Computed values

PET-MAD-S 1.6 (machine-learned potential) run on orthorhombic SiGe in Pmma, orthorhombic finished: B0 = 78 GPa
DFT-r2SCAN run on tetragonal YTaO₄ in P-4m2, tetragonal, at p = 7.5 GPa (remark: without LO-TO splitting) finished: highest optical phonon frequency at Γ = 706 cm⁻¹ [measured: YTaO4 (C2/c) at ambient pressure: highest zone-centre phonon = 825 cm⁻¹ (powder, Raman at room temperature)]
HSE12 run on kotulskite (PdTe) in P63/mmc finished: calculated bandgap = 0.00 eV [measured: band gap = 0 eV (NiAs type, a metal, no gap)]
DFT-HSE06 run on tetragonal Ba₄PTe₂Br in I4/mmm, tetragonal finished: B0 = 29 GPa
HSE06+D3 run on NbS₃-I in P-1, triclinic, (001)-plane biaxial strain: -0.8% finished: mean atomic volume = 18.8 Å³/atom
DFT-r2SCAN run on trigonal Ti₆O in P-31c, trigonal finished: mean atomic volume = 15.3 Å³/atom [measured: volume = 15.49 Å³/atom (diffraction)]
TM run on Cs2UBr6 in Fm-3m finished: magnetization M = 0.22 Bohr magnetons per atom
PET-OMat-S (machine-learned potential) run on triclinic Cu₂ZnPbS₂Se₂ in P1, triclinic finished: GH = 20.42 GPa, Young's modulus (Voigt–Reuss–Hill average) = 54.83 GPa, isotropic Poisson ratio (VRH) = 0.343, polycrystalline longitudinal sound velocity = 3.884 km/s, transverse sound velocity vt of the polycrystalline aggregate = 1.900 km/s, Debye temperature ΘD from the average sound velocity = 224.0 K
mTASK run on orthorhombic Zn₂OS in Pmmn, orthorhombic finished: electron effective mass = 0.42 m_0
PBEsol+D3(BJ) run on orthorhombic CS₂ in Pnma, orthorhombic, at p = 0.5 GPa finished: mean atomic volume = 22.1 Å³/atom
LAK run on monoclinic Hf₃Zr₂N₅ in C2/m, monoclinic (remark: doubtful: it includes the strain energy of another functional's geometry) finished: formation energy per atom = -1.82 eV per atom
DFT-r2SCAN run on trigonal Sr₃Ta₂TiO₉ in P-3m1, trigonal, -2.4% strain along the [11-20] axis, no transverse cell relaxation finished: calculated bandgap = 0.00 eV